Computed values

tetragonal BeCN₂ in I4̄2d, at 12 GPa
functional: MVS
theoretical smallest direct gap: 5.005 eV

β-Si₃N₄, at 6 GPa
functional: PBEsol
theoretical smallest direct gap: 4.474 eV
observed: Si3N4 (c (cubic), Fd-3m) at ambient pressure: band gap 4.8 eV

K2SeSO5 in P1
functional: r²SCAN
theoretical smallest direct gap: 4.242 eV

tetragonal MgCaGe₂P₄ in I4̄
functional: PBEsol
theoretical smallest direct gap: 0.578 eV

In3GaSe4 in R3m, +3% biaxial strain in the (0001) plane, other dimensions held
functional: GW (G0W0@r2SCAN)
theoretical smallest direct gap: 0.753 eV

MgZnTe2 in P-4m2
functional: GLLB-SC
theoretical smallest direct gap: 2.635 eV

trigonal CsGeSbI₆ in P312
functional: HSE06
theoretical smallest direct gap: 3.145 eV

FrNiH in Cmcm
functional: HSE06
remark: doubtful
theoretical smallest direct gap: 0.457 eV

tetragonal SrCuTeF in P4/nmm, uniaxial strain ∥ [100]: -2.4%
functional: r²SCAN
theoretical smallest direct gap: 1.814 eV

tetragonal BaCa₂PAs in P4mm
functional: HSE06
theoretical smallest direct gap: 2.579 eV
hole mass (harmonic mean over directions): 1.464 m_e

tetragonal Zn₃WN₄ in I4̄2m, ε_biax = -2% in the (100) plane
functional: LDA
theoretical smallest direct gap: 2.301 eV

CuAu-I ordered In₀.₅Ga₀.₅As, uniaxial strain ∥ [001]: +1%
functional: HSE06
theoretical smallest direct gap: 0.620 eV
energy relative to the unstrained cell: 0.527 meV/atom
uniaxial stress, positive in tension: 0.708 GPa
observed: In0.5Ga0.5As (alloy, F-43m): band gap 0.72 eV (polycrystal, 300 K, direct, n = 5e16 to 2.5e18 cm-3, photoconductivity)

tetragonal Mg₃BN₃ in P4/mmm, ε_biax = -1.5% in the (001) plane
functional: r2SCAN0
theoretical smallest direct gap: 2.702 eV
energy relative to the unstrained cell: 5.078 meV/atom
mean in-plane stress, positive in tension: -5.068 GPa

CsPbBr3 in R-3c, -3% biaxial strain in the (0001) plane
functional: GW (G0W0@r2SCAN)
theoretical smallest direct gap: 3.178 eV

NaZnSb in F-43m
functional: CAM-B3LYP
theoretical smallest direct gap: 3.019 eV

monoclinic CuNbO₃ in C2/m, ε_biax = +1% in the (001) plane
functional: r²SCAN
theoretical smallest direct gap: 1.223 eV
observed: unstrained CuNbO3 (C2/m): smallest direct gap 2.09 eV (powder, diffuse reflectance)

monoclinic Ca₂LaTaO₆ in C2/m
functional: DD-r2SCANH
theoretical smallest direct gap: 6.176 eV

Mg5ZnO6 in R32, +1% biaxial strain in the (0001) plane, other dimensions held
functional: HSE06
theoretical smallest direct gap: 4.324 eV

tetragonal ordered Hf₀.₇₅Zr₀.₂₅O₂ in P4̄m2
functional: HSE06
theoretical smallest direct gap: 6.062 eV

Ga3PAsBi in Imm2
functional: HSE06
theoretical smallest direct gap: 0.293 eV

rhombohedral Li₂HfCl₆ in R3̄
functional: r2SCAN+rVV10
theoretical smallest direct gap: 4.632 eV

BeMg3S4 in I-42m
functional: GW (G0W0@r2SCAN)
theoretical smallest direct gap: 5.172 eV

tetragonal Cs₂Na₂SeIBr in I4mm
functional: PBEsol
theoretical smallest direct gap: 2.385 eV

monoclinic HfSn₄S₁₀ in C2/m
functional: M06-SX
theoretical smallest direct gap: 2.349 eV